Computed values

RPBE gives Be3Mn4Si3O12S in P-43n (remark: in its own antiferromagnetic order) a magnetic moment of 0.00 μB per atom.
PBEsol predicts that cotunnite-type CaH₂ in Pnma has a lattice parameter a of 5.805 angstrom, a cell length b of 3.530 angstrom and a c-axis length of 6.679 angstrom. In the lab, CaH2 (Pnma) shows a = 5.925, b = 3.581, c = 6.776 Å (diffraction, on the paper's own axes).
r2SCAN+D3 gives bixbyite In₂O₃ an elastic constant C33 of 257 GPa, an elastic constant C44 of 66.0 GPa and an elastic constant C66 of 66.0 GPa.
r2SCANh gives Mg₃Sb₂ (magnesium antimonide) in P3̄m1 (on the r2SCAN+rVV10 structure) a calculated minimum direct band gap of 2.18 eV.
QSGW predicts that hexagonal InGaO₃ in P6₃/mmc (on the r2SCAN structure) has a calculated minimum direct band gap of 5.33 eV. As measured, InGaO3 (β-Ga2O3 type, C2/m) has a band gap of 3.3 eV (approximate).
RPBE gives seligmannite (PbCuAsS₃) a formation energy of -0.28 eV/atom.
optB88-vdW gives LiH in Fm-3m a K_0 of 36 GPa. Measurements on it find a bulk modulus of 32.35 GPa (from measured elastic constants).
r2SCAN-L gives Cs3As in P63cm a formation energy of -0.38 eV/atom.
RPBE predicts that orthorhombic YTiO₃ has a lattice parameter a of 5.742 angstrom, a cell length b of 7.760 angstrom and a c-axis length of 5.377 angstrom. As measured, it has a = 5.679 Å (293 K, diffraction, on the paper's own axes).
PBE+D3 gives Gd₄GaSbS₉ in Aea2 a Gd spin moment of 6.88 μB.
RPBE gives LuNi intermetallic in Pnma a volume of 19.6 Å3/atom.
BLYP gives ZrAu₂ intermetallic in I4/mmm a lattice parameter a of 3.684 angstrom and a c-axis length of 8.937 angstrom. In experiments on ZrAu2 (I4/mmm), a = 3.544, c = 8.732 Å (MoSi2 type).
optB86b-vdW predicts that matlockite-type BaClF in P4/nmm has a volume of 23.0 Å3/atom. In experiments on BaClF (P4/nmm), the volume is 23.56 Å³/atom (diffraction).
LDA predicts that pyrite-type PtSb₂ has an elastic constant C33 of 251 GPa, an elastic constant C44 of 53.4 GPa and an elastic constant C66 of 53.4 GPa. Experiment gives PtSb2 (Pa-3) a C44 of 59 GPa (pyrite, single crystal, 298 K, ultrasonic pulse-echo).
vdW-DF3-opt2 predicts that IrSn₂ intermetallic in Fm3̄m has a lattice parameter a of 6.395 angstrom. In experiments on it, a = 6.338 Å (fluorite type).
PBE0 gives BaLa₂In₂S₇ (barium lanthanum indium sulfide) in Pbam a calculated band gap of 2.95 eV.
optB86b-vdW predicts that α-KHF2 in I4/mcm has a volume of 13.4 Å3/atom. In experiments on KHF2 (I4/mcm), the volume is 13.68 Å³/atom (diffraction).
r²SCAN predicts that L10 FePt in P4/mmm has a v_L of 4.74 km s⁻¹, a shear-wave speed of 2.43 km s⁻¹ and a Debye characteristic temperature of 334 K. As measured, FePt (L1_0, P4/mmm) has a Debye temperature of 340 K (correlated Debye model).
evGW0 predicts that Li(H₂SeO₃)(HSeO₃) in Pc (on the r2SCAN structure) has a calculated band gap of 7.63 eV. In experiments on Li(H2SeO3)(HSeO3) (Pc), the optical gap is 4.9 eV (single crystal, 293 K, optical absorption edge).
revPBE+D3 gives merenskyite (PdTe₂) a formation energy of -0.35 eV/atom. Experimentally, it has a formation enthalpy of -75.75 kJ/mol, or -0.2617 eV/atom (298.15 K, solution calorimetry).
vdW-DF3-opt2 gives Rh a volume of 13.8 Å3/atom. Experiment gives it a volume of 13.75 Å³/atom (diffraction).
HSE06 gives RbPSe6 in Pca21 (on the r2SCAN+rVV10 structure) a calculated band gap of 2.68 eV.
r2SCAN+D3 gives corundum-type Mg₄Ta₂O₉ in P3̄c1 (remark: the highest polar mode's) a zone-center transverse-optic mode frequency ω_TO of 772 cm⁻¹.
PBEsol predicts that Ag2Nb(S2)(P2S6) in Pnma has a formation energy of -0.41 eV/atom.
BLYP predicts that double perovskite Ba₂EuSbO₆ has a formation energy of -2.50 eV/atom.
MS2 gives alpha-CdSO₄ a formation energy of -1.38 eV/atom. Experiment gives CdSO4 (Pmn21) a formation enthalpy of -933.5 kJ/mol (298 K).
r2SCAN+rVV10 gives orthorhombic YFeO3 in Pnma a lattice parameter a of 5.591 angstrom, a cell length b of 7.574 angstrom and a c-axis length of 5.253 angstrom. In the lab, it shows a = 5.601, b = 7.613, c = 5.285 Å (295 K, powder XRD, on the paper's own axes).
revPBE predicts that α-V₂C has a formation energy of -0.47 eV/atom. Measurements on V2C (phase not stated) find a formation enthalpy of -147.5 kJ/mol, or -0.5096 eV/atom (298 K).
r2SCAN+U predicts that pyrophanite (MnTiO3) in R-3 has a volume of 10.9 Å3/atom. When it is measured, the volume is 10.89 Å³/atom (diffraction).
r²SCAN gives β-FeB in Pnma an isotropic modulus of rigidity of 165 GPa, an E (polycrystalline average) of 401 GPa, a polycrystalline Poisson's ratio ν of 0.218, an elastic constant C11 of 360 GPa, an elastic constant C12 of 175 GPa and an elastic constant C13 of 124 GPa. In the lab, it shows a Young's modulus of 588.4 GPa (orthorhombic) and a Poisson's ratio of 0.15.
PBE predicts that tetragonal BaMoO₄ (remark: without LO-TO splitting) has a top zone-centre optical mode of 876 cm⁻¹. Measurements on BaMoO4 (I41/a) find a highest zone-centre phonon of 892 cm⁻¹ (spontaneous Raman).
PBE gives LaCu₂ intermetallic in P6/mmm a volume of 21.0 Å3/atom. Experimentally, it has a volume of 20.76 Å³/atom (diffraction).